Calculated properties

ordered Hf0.5Zr0.5NbGe (I4mm); HISS; electronic DOS in a window of about ±0.2 eV centered on the Fermi energy 0.353 states/eV per atom
ScTaAl4 (F-43m); DFT-LDA; electronic DOS in a window of about ±0.2 eV centered on the Fermi energy 0.281 states/eV per atom
LaAuAs (P3m1); MS-B86bl; electronic DOS in a window of about ±0.2 eV centered on the Fermi energy 0.626 states/eV per atom; average electron speed at the Fermi level 3.910 10⁵ m/s
NiAs-type PtSn (P63/mmc), +0.8% biaxial strain in the (11-20) plane; HSE06 hybrid DFT; electronic DOS in a window of about ±0.2 eV centered on the Fermi energy 0.302 states/eV per atom; average electron speed at the Fermi level 12.47 10⁵ m/s; strain energy 1.466 meV per atom; mean in-plane stress (negative in compression) 1.400 GPa
HfNb2TaC4 (P2/m); TM; electronic DOS in a window of about ±0.2 eV centered on the Fermi energy 0.334 states/eV per atom
YZnIn5 (P4/mmm); DFT-LDA; electronic DOS in a window of about ±0.2 eV centered on the Fermi energy 0.390 states/eV per atom
AuSn2In (I4/mmm), on the lattice of AuAg2In; LDA (VWN); electronic DOS in a window of about ±0.2 eV centered on the Fermi energy 0.365 states/eV per atom
Ta2V4CN2 (C2), on the lattice of Ta2Nb4CN2; DFT (PBEsol); electronic DOS in a window of about ±0.2 eV centered on the Fermi energy 0.614 states/eV per atom
Co4N (Pm-3m); TASK; electronic DOS in a window of about ±0.2 eV centered on the Fermi energy 0.924 states/eV per atom; spin polarization near the Fermi level -88.11 %; largest single-site spin moment (m_max) 2.078 μB; vs measured: Co4N (Pm-3m): ordered moment 1.43 μB (film, for Co, 300 K, XMCD)
Nb3Cu (Pm-3n); AM05; electronic DOS in a window of about ±0.2 eV centered on the Fermi energy 1.329 states/eV per atom
TlErTe2 (R-3m); HISS (remark: not the ground state; doubtful: the run may have ended in a false, metastable or unconverged electronic or spin state); electronic DOS in a window of about ±0.2 eV centered on the Fermi energy 1.010 states/eV per atom; spin polarization near the Fermi level -73.65 %; largest single-site spin moment (m_max) 2.449 μB
Au2CrO2 (P-3m1); DFT-LDA (remark: doubtful); electronic DOS in a window of about ±0.2 eV centered on the Fermi energy 0.500 states/eV per atom
gamma-TiAl (P4/mmm), -1% uniaxial strain along [001]; DFT (PBEsol); electronic DOS in a window of about ±0.2 eV centered on the Fermi energy 0.906 states/eV per atom; average electron speed at the Fermi level 3.656 10⁵ m/s; strain energy 0.507 meV per atom; uniaxial stress σ (positive in tension) -1.108 GPa
ordered Si2.5Ge0.5C2 (I-4m2); AM05; electronic DOS in a window of about ±0.2 eV centered on the Fermi energy 0.124 states/eV per atom
NiZn3 (I4/mmm); r2SCAN meta-GGA; electronic DOS in a window of about ±0.2 eV centered on the Fermi energy 0.268 states/eV per atom; average electron speed at the Fermi level 8.299 10⁵ m/s; intraband plasma frequency ω_p (isotropic average) 6.392 eV; intraband plasma frequency ω_p (E ∥ ab) 6.976 eV; Drude plasma energy ħω_p along the c axis 5.026 eV; (ρλ)_avg over directions 10.65 10⁻¹⁶ Ω m²
Ba4AuZn (P4/mmm), on the lattice of Ba4CuZn; optPBE-vdW; electronic DOS in a window of about ±0.2 eV centered on the Fermi energy 1.135 states/eV per atom
ZrS (P4/nmm); DFT-LDA; electronic DOS in a window of about ±0.2 eV centered on the Fermi energy 0.650 states/eV per atom
Hf3NbBi2P2 (P3m1), on the lattice of Hf3ZrBi2P2; DFT (PBEsol); electronic DOS in a window of about ±0.2 eV centered on the Fermi energy 0.353 states/eV per atom
HgScAu2Si2 (P-6m2), +1.5% biaxial strain in the (0001) plane; HLE17; electronic DOS in a window of about ±0.2 eV centered on the Fermi energy 0.342 states/eV per atom
Ti2CSb (R-3m); HSE06 hybrid DFT; electronic DOS in a window of about ±0.2 eV centered on the Fermi energy 0.662 states/eV per atom; average electron speed at the Fermi level 4.719 10⁵ m/s
WRuCu2 (Amm2); HSE06 hybrid DFT; electronic DOS in a window of about ±0.2 eV centered on the Fermi energy 0.533 states/eV per atom
BaIr3B2 (P6/mmm); AM05+U; electronic DOS in a window of about ±0.2 eV centered on the Fermi energy 0.201 states/eV per atom
YTi2InC (P4/mmm); DFT-LDA; electronic DOS in a window of about ±0.2 eV centered on the Fermi energy 0.809 states/eV per atom
SnGe2 (P-3m1); v2-sregTM; electronic DOS in a window of about ±0.2 eV centered on the Fermi energy 0.040 states/eV per atom